Computed values

Task: estimate the SevenNet-l3i5 (machine-learned potential) result for SnHfS3 (Pnma) (-1% uniaxial strain along [010]).
Answer: mean atomic volume 25 Å³/atom
In experiments on unstrained SnHfS3 (Pnma), the volume is 23.42 Å³/atom (diffraction).

Q: What does GGA-PBEsol give for BaCaO6Sn2 (Amm2)?
A: The calculated lowest direct band-gap energy E_dir is 1.893 eV.

Q: What does GW (G₀W₀@PBE) give for aluminum orthotantalate (AlTaO4) (Cmmm) (under 9 GPa)?
A: The calculated E_gap is 3.6 eV.

Q: What does MACE-MPA-0 (machine-learned potential) give for Ba2PbTi3O9 (Cmm2)?
A: The Voigt–Reuss–Hill shear modulus is 38.90 GPa, the VRH-averaged elastic modulus E is 98.61 GPa, the νH is 0.267, the isotropic aggregate VP is 4.419 km s⁻¹, the polycrystalline shear wave velocity is 2.490 km s⁻¹ and the ΘD (elastic) is 345.7 K.

Task: estimate the SevenNet-0+D3(BJ) (machine-learned potential) result for AlCu2GaO4 (P-3m1).
Answer: lowest optical-branch frequency at the BZ center (negative for an imaginary mode) 47.76 1/cm

Q: What does LDA give for zinc-blende aluminium nitride?
A: The static dielectric constant ε0 is 8.
As measured, AlN (F-43m) has a static permittivity of 8.07 (film, from the ellipsometric dielectric function).

Q: What does GGA-PBE give for AlBNP (P3m1)?
A: The cell parameter a is 3.173 angstrom, the c-axis length is 5.331 angstrom, the density ρ is 2.957 g/cc, the average nearest-neighbour interatomic distance is 1.777 angstrom, the shortest P–X distance (X in the first shell) is 1.982 angstrom and the distance from P to its farthest first-shell neighbor is 1.982 angstrom.

Task: estimate the PBE+D3 result for a sheet of CdCl4Mg.
Answer: lowest optical-branch frequency at the BZ center (negative for an imaginary mode) 71.89 1/cm

Q: What does GGA-PBE give for CdHgS2 (P-4m2)?
A: The formation energy is -0.4 eV per atom.

Task: estimate the GGA-PBEsol result for ScAlAs2 (P4/mmm).
Answer: mean atomic volume 19 Å³/atom

Task: estimate the MACE-MPA-0 (machine-learned potential) result for AuCu2Sn (Amm2).
Answer: mean atomic volume 17 Å³/atom

Task: estimate the GGA-PBEsol result for Sc5AlN6 (C2/m).
Answer: mean Al-site bond distance (CN = 6) 2.150 angstrom